Q: What does HSE06 give for CsK3O2 in R-3m?
A: The volume is 26.2 Å³ per atom.

In experiments on BaMnO3 (P63/mmc), the ordered moment is 1.31 μB (for Mn, 1.7 K, neutron powder diffraction).
Q: What does r2SCAN+U give for 2H-BaMnO$_{3}$ in P6$_{3}$/mmc?
A: The largest atomic moment is 2.54 μB, the magnetisation is 0.00 T and the lead of parallel spins over the best other order is -106 meV per magnetic atom.

Q: What does r2SCAN+rVV10 give for tetragonal KTl$_{4}$Te$_{3}$ in I4/mcm?
A: The net moment is 0.00 μB per atom.

Task: estimate the r2SCAN+rVV10 result for trigonal IrTeI in P3m1.
Answer: volume 27.9 Å³ per atom

Task: estimate the r2SCAN+rVV10 result for RbBeP in P21/m.
Answer: density 2.72 g/cm³ and cohesive energy 3.30 eV/atom

Q: What does r2SCAN+rVV10 give for orthorhombic LiGaSe$_{2}$ in Pna2$_{1}$?
A: The net moment is 0.00 μB per atom.

In experiments on CuGe2P3 (alloy, F-43m), the bulk modulus is 86.7 GPa.
Task: estimate the r2SCAN result for CuGe2P3 in Cc.
Answer: bulk modulus 90 GPa

Task: estimate the r2SCAN result for LiBeBO3 in P21.
Answer: bulk modulus 187 GPa, shear modulus 138 GPa and Young's modulus 331 GPa

Q: What does r2SCAN+rVV10 give for tetragonal MgBe(BH$_{4}$)$_{4}$ in P-4?
A: The theoretical band gap is 6.08 eV.

Q: What does r2SCAN give for orthorhombic CsIrO$_{4}$ in Pbcm?
A: The net moment is 0.00 μB per atom.

Q: What does PBE give for hexagonal Sr$_{5}$Sb$_{3}$Cl in P6$_{3}$/mcm?
A: The density is 4.63 g/cm³, the energy above competing phases is -67 meV/atom and the cohesive energy is 3.30 eV/atom.

Task: estimate the r2SCAN result for orthorhombic BaPbTi$_{2}$O$_{6}$ in Pmm2.
Answer: volume 13.0 Å³ per atom